First-principles data

[PBE0@PBE] SnGeSi2S8 (space group P3): theoretical smallest direct gap = 2.804 eV
[PBE+SOC] titanium dioxide (anatase): theoretical smallest direct gap = 2.429 eV; vs observed: smallest direct gap = 3.98 eV (anatase, experiment quoted from earlier work)